DFT results

1. CaLa4As2Te (I4/mcm): DFT-PBE volume 29.1 Å^3/atom
2. La$_{2}$O$_{2}$Se (P$\bar{3}$m1, No. 164): r²SCAN+rVV10 E$_{form}$ -3.44 eV atom⁻¹
3. Mn$_{4}$OSe$_{3}$ (I$\bar{4}$2m, No. 121): BEEF-vdW computed band-gap energy 1.25 eV
4. V$_{2}$NaHSe$_{2}$ (P4/mmm, No. 123): r²SCAN+rVV10 energy relative to the most stable decomposition products 25 meV atom⁻¹
5. FeB-type MnB (Pnma), transition: Curie: PBE disordered spins, mean field MFA Curie temperature from disordered spin configurations 782 K
6. Ni$_{2}$NaO$_{4}$ (Imma, No. 74): r²SCAN+U E$_{form}$ -1.07 eV atom⁻¹
7. PtTh2Cl2 (P-3m1): DFT-r2SCAN volume 29.7 Å^3/atom
8. Ag$_{2}$S$_{4}$O$_{13}$ (C2, No. 5): DFT-HSE06 computed minimum vertical gap between the valence and conduction bands 5.52 eV
9. CuNiSe$_{2}$O$_{6}$ (P2$_{1}$/c, No. 14): r²SCAN+U E$_{form}$ -0.96 eV atom⁻¹
10. CrLiSe$_{2}$ (P$\bar{3}$m1, No. 164): spin-polarised G0W0 from HSE06 height of the lowest empty d state above the conduction band bottom from one-shot GW on top of HSE06 0.00 eV
11. PtLa$_{2}$Si$_{2}$ (Cmcm, No. 63): DFT-r2SCAN magnetization M 0.00 μ_B/atom
12. Cr$_{3}$La$_{2}$O$_{9}$ (C2/m, No. 12): DFT-r2SCAN magnetization M 0.00 μ_B/atom
13. MnCo$_{3}$S$_{8}$ (R$\bar{3}$, No. 148): DFT-r2SCAN crystallographic density D$_{x}$ 4.45 g/cm3, energy relative to the most stable decomposition products 54 meV atom⁻¹, cohesive energy E$_{c}$ 3.91 eV atom⁻¹, DOS at the Fermi level 0.31 per eV per atom
14. PdFeOCl$_{3}$ (P2$_{1}$/m, No. 11), transition: Néel: r²SCAN+U+rVV10 fit to orders, mean field Néel temperature in the mean-field approximation from a fit to the energies of magnetic configurations 423 K
15. As2O5 (P212121): an optimally tuned hybrid with spin-orbit coupling computed band-gap energy 4.82 eV
16. MgCa$_{2}$Br$_{6}$ (P$\bar{3}$1m, No. 162): DFT-HSE06 computed minimum vertical gap between the valence and conduction bands 5.52 eV
17. OsOCl$_{2}$ (Immm, No. 71): r²SCAN+rVV10 crystallographic density D$_{x}$ 6.33 g/cm3, energy relative to the most stable decomposition products -57 meV atom⁻¹, cohesive energy E$_{c}$ 4.40 eV atom⁻¹, DOS at the Fermi level 0.22 per eV per atom
18. PbLi$_{4}$O$_{4}$ (C2/c, No. 15): DFT-r2SCAN volume 10.3 Å^3/atom [lab value: PbLi4O4 (Cmcm): volume 10.99 Å³/atom (diffraction)]
19. KH$_{4}$F$_{5}$ (P422, No. 89): G0W0 from r²SCAN, before the exciton computed G0W0 band gap without excitonic effects 13.19 eV
20. Be$_{3}$MgSiC$_{3}$ (R3m, No. 160): DFT-r2SCAN crystallographic density D$_{x}$ 2.74 g/cm3, cohesive energy E$_{c}$ 5.18 eV atom⁻¹
21. NiLiF$_{3}$ (R$\bar{3}$, No. 148): r²SCAN+U (remark: the magnetic order is undecided) magnetization M 0.40 μ_B/atom
22. PdC$_{2}$N$_{2}$ (Cmmm, No. 65): HSEsol magnetization M 0.00 μ_B/atom
23. ZrFeO$_{3}$F$_{2}$ (C2/c, No. 15), double counting: following, kelvin: 600: PBEsol+DMFT at 600 K magnetic-ion contribution to the states at the poorer edge of that gap 43 %
24. Ra2LuNbO6 (Fm-3m): DFT-r2SCAN magnetization M 0.00 μ_B/atom